Highest zone-center phonon (calculated without LO-TO splitting), by material and method

### HoAsO4 (I41/amd)
| source | value | notes |
|---|---|---|
| measured | 895 cm⁻¹ | polarised Raman |
| r2SCAN | 893 cm⁻¹ | calculated |

### cubic SrF2 (Fm-3m)
| source | value | notes |
|---|---|---|
| measured | 383 cm⁻¹ | fluorite, 300 K |
| optB86b-vdW | 286 cm⁻¹ | calculated |
| PBE+D4 | 278.8 cm⁻¹ | calculated |
| HSE06 | 280 cm⁻¹ | calculated |
| r2SCAN | 288.2 cm⁻¹ | calculated |
| PBE | 272 cm⁻¹ | calculated |
| PBEsol | 284 cm⁻¹ | calculated |
| LDA | 301.2 cm⁻¹ | calculated |
| PBE0 | 281 cm⁻¹ | calculated |

### Na5LuW4O16 (I41/a)
| source | value | notes |
|---|---|---|
| measured | 935 cm⁻¹ | powder, ATR-FTIR |
| r2SCAN | 955 cm⁻¹ | calculated |

### PbVO3 (P4mm)
| source | value | notes |
|---|---|---|
| measured | 876 cm⁻¹ | powder, unpolarized Raman |
| measured | 874 cm⁻¹ | single crystal, polarized Raman at room temperature |
| MACE-MPA-0 (machine-learned potential) | 887.7 cm⁻¹ | calculated |
| r2SCAN | 892 cm⁻¹ | calculated |
| r2SCAN+U | 890 cm⁻¹ | calculated |
| PBEsol | 822.7 cm⁻¹ | calculated |

### 3R β-CuSCN (R3m)
| source | value | notes |
|---|---|---|
| measured | 2173 cm⁻¹ | 3-layer polytype, powder, Raman |
| PET-OMAD-S (machine-learned potential) | 2179 cm⁻¹ | calculated |
| r2SCAN+D4 | 2203 cm⁻¹ | calculated |
| r2SCAN | 2200 cm⁻¹ | calculated |
| PBEsol | 2191 cm⁻¹ | calculated |
| r2SCAN+rVV10 | 2197 cm⁻¹ | calculated |

### double perovskite Tb2NiMnO6
| source | value | notes |
|---|---|---|
| measured | 645 cm⁻¹ | polycrystal, Raman scattering |
| r2SCAN+U | 649 cm⁻¹ | calculated |

### CoTiO3 (R-3)
| source | value | notes |
|---|---|---|
| measured | 695 cm⁻¹ | powder, Raman spectroscopy |
| measured | 693 cm⁻¹ | ilmenite, single crystal, 300 K, polarized Raman scattering |
| PBE0 | 715 cm⁻¹ | calculated |
| PBE | 636 cm⁻¹ | calculated |
| B3LYP | 698 cm⁻¹ | calculated |
| r2SCAN | 679 cm⁻¹ | calculated |
| PBEsol | 647 cm⁻¹ | calculated |
| r2SCANh | 707 cm⁻¹ | calculated |
| BEEF-vdW | 637 cm⁻¹ | calculated |
| vdW-DF-cx | 649 cm⁻¹ | calculated |

### scheelite-type PbWO4 (I41/a)
| source | value | notes |
|---|---|---|
| measured | 906 cm⁻¹ | scheelite, 300 K, Raman scattering |
| measured | 905 cm⁻¹ | scheelite, single crystal, Raman, Ag mode |
| PET-OMat-S (machine-learned potential) | 851.5 cm⁻¹ | calculated |
| PET-OMAD-S (machine-learned potential) | 887.4 cm⁻¹ | calculated |
| PBEsol | 895.2 cm⁻¹ | calculated |
| r2SCAN | 918 cm⁻¹ | calculated |
| HSE06 | 943 cm⁻¹ | calculated |
| r2SCANh | 936 cm⁻¹ | calculated |

### Tl2PdCl4 (P4/mmm)
| source | value | notes |
|---|---|---|
| measured | 325.5 cm⁻¹ | powder, far-infrared absorption |
| PBE | 307.4 cm⁻¹ | calculated |
| r2SCAN | 314 cm⁻¹ | calculated |
| r2SCAN+rVV10 | 317 cm⁻¹ | calculated |
| PBEsol | 329.3 cm⁻¹ | calculated |
| MACE-MPA-0 (machine-learned potential) | 303.7 cm⁻¹ | calculated |

### 3R-NbS2 (R3m)
| source | value | notes |
|---|---|---|
| measured | 450 cm⁻¹ | 3-layer polytype, Raman spectroscopy |
| HSE06+D3(BJ) | 409.8 cm⁻¹ | calculated |
| r2SCAN+D3(BJ) | 391.9 cm⁻¹ | calculated |
| rVV10 | 369.5 cm⁻¹ | calculated |
| optB88-vdW | 375.9 cm⁻¹ | calculated |

### BaMnO3 (P63mc)
| source | value | notes |
|---|---|---|
| measured | 660 cm⁻¹ | single crystal, 295 K, Raman |
| measured | 663 cm⁻¹ | polycrystal, 300 K, infrared reflectivity |
| revPBE+D3 | 648 cm⁻¹ | calculated |
| PBE+D3 | 653 cm⁻¹ | calculated |
| LAK | 666 cm⁻¹ | calculated |
| AM05 | 663 cm⁻¹ | calculated |
| LDA | 687 cm⁻¹ | calculated |
| r2SCAN+U, harmonic | 667 cm⁻¹ | calculated |
| PBEsol | 666 cm⁻¹ | calculated |
| PBE | 645 cm⁻¹ | calculated |

### vacancy-ordered double perovskite Cs2TeCl6
| source | value | notes |
|---|---|---|
| measured | 286 cm⁻¹ | powder, Raman |
| measured | 289 cm⁻¹ | single crystal, Raman |
| PET-OMAD-S (machine-learned potential) | 278.9 cm⁻¹ | calculated |
| LDA | 281.9 cm⁻¹ | calculated |
| r2SCAN+rVV10 | 285 cm⁻¹ | calculated |
| r2SCAN | 279.9 cm⁻¹ | calculated |
| PBEsol | 279.1 cm⁻¹ | calculated |